DFT results

compound, space group, case, functional, result, lab value
YCO, C2/m, -, hybrid DFT (HSE06), computed smallest direct gap 4.317 eV, -
SrGe₂I₆, #12, -, hybrid DFT (HSE06), computed smallest direct gap 3.095 eV, -
YAsO₄, #14, -, hybrid DFT (HSE06), computed smallest direct gap 4.132 eV, -
Sn₂BO₃Br, #150, on the lattice of Pb2BO3Br, WC, computed smallest direct gap 2.793 eV, -
Cl, Cmce, at 6 GPa, HSE06+D3, computed smallest direct gap 4.198 eV, -
AgPbSeF, P4/nmm, -1% biaxial strain in the (001) plane, hybrid DFT (HSE06), "computed smallest direct gap 2.394 eV; energy relative to the unstrained cell 1.300 meV/atom; mean in-plane stress, positive in tension -0.917 GPa", -
Ga₂PN, #26, -, hybrid DFT (HSE06), computed smallest direct gap 1.047 eV; shear modulus (Hill average) 74.68 GPa; Young's modulus (Hill average) 187.2 GPa; Poisson's ratio (Hill average) 0.253; Vickers hardness (empirical estimate) 11.28 GPa; longitudinal speed of sound in a polycrystal 6.749 km/s, -
TiO2, P63/mmc, -, evGW0@r²SCAN, computed smallest direct gap 6.475 eV, "TiO2 (anatase, I41/amd): smallest direct gap 3.5 eV"
C4H8N2O2Se, P-1, -, DD-r²SCANH, computed smallest direct gap 5.027 eV, -
ScRbSSe, #160, on the lattice of KScSSe, hybrid DFT (HSE06), computed smallest direct gap 3.380 eV; shear modulus (Hill average) 33.99 GPa; Young's modulus (Hill average) 85.80 GPa; elastic constant C11 103.1 GPa; elastic constant C12 32.51 GPa; elastic constant C13 40.40 GPa, -
ordered Hg₀.₃₇₅Mg₀.₆₂₅S₀.₈₇₅Se₀.₁₂₅, #156, +2% biaxial strain in the (0001) plane, PBE0@PBE, computed smallest direct gap 2.162 eV, -
HgInLaTe₃, #63, -, hybrid DFT (HSE06), computed smallest direct gap 1.317 eV, -
Cd4GeSiO8, P2/m, -, evGW0@r²SCAN, computed smallest direct gap 2.277 eV, -
BiCN2F, Cmcm, -, M05-2X, computed smallest direct gap 5.002 eV, -
Al₂Ru, #70, +2% biaxial strain in the (001) plane, HSE12, computed smallest direct gap 1.852 eV, -
Al₂TlIn₃Sb₆, #25, -, DFT (r2SCAN), computed smallest direct gap 0.168 eV, -
AuCl₃, #14, at 8 GPa, HSE06+D3(BJ), computed smallest direct gap 2.076 eV, -
CrW₃O₁₂, #8, +3% biaxial strain in the (001) plane, hybrid DFT (HSE06), computed smallest direct gap 2.714 eV, -
MgSbTe2I, C2/m, -, hybrid DFT (HSE06), computed smallest direct gap 1.855 eV, -
Ba2Lu2O5, P4/mmm, -, hybrid DFT (HSE06), computed smallest direct gap 3.454 eV; hole mass (harmonic mean over directions) 1.299 m_e; shear modulus (Hill average) 26.20 GPa; Young's modulus (Hill average) 72.48 GPa; elastic constant C11 149.4 GPa; elastic constant C12 145.5 GPa, -
Ga₂TeSe₂, #1, -, HSE12, computed smallest direct gap 2.318 eV, -
Ge3Si3C2, Pmm2, -1.2% uniaxial strain along [001], hybrid DFT (HSE06), computed smallest direct gap 0.507 eV, -
Tl2GeSe3, P-1, -, DFT (PBEsol), computed smallest direct gap 0.980 eV, band gap 1.7 eV (triclinic)
Ga₄CdAs₄Se, #160, -, hybrid DFT (HSE06), computed smallest direct gap 1.168 eV, -
ordered MgSe₀.₅S₀.₅, #115, -, GLLB-SC, computed smallest direct gap 5.388 eV, -
Ag2SiO3, P212121, "+1.6% uniaxial strain along [010], other dimensions held", hybrid DFT (HSE06), computed smallest direct gap 2.085 eV, -
ZnP₂, #33, at 20 GPa, hybrid DFT (HSE06), computed smallest direct gap 2.463 eV; hole mass (harmonic mean over directions) 0.350 m_e, "ZnP2 (P21/c) at ambient pressure: hole mass 4.27 m_e (along a, exciton reflectivity and transmission spectra); ZnP2 (P43212) at ambient pressure: smallest direct gap 2.46 eV (at an unstated temperature)"
Sr4CuAuBi2, P4/mmm, -, DFT (r2SCAN), computed smallest direct gap 0.355 eV, -
ordered Ba₀.₅Sr₀.₅Cl₂, #123, +2.4% biaxial strain in the (110) plane, PBEsol+D3, computed smallest direct gap 4.878 eV, -
Ga5AlP2As4, Pmm2, +3.6% shear strain between [010] and [001], DFT (PBEsol), computed smallest direct gap 0.882 eV, -
ordered Sn₂HgS₁.₅Te₁.₅, #6, -, DFT (r2SCAN), computed smallest direct gap 0.850 eV, -
SnZrTiS₆, #146, -, DFT (PBEsol), computed smallest direct gap 0.748 eV, -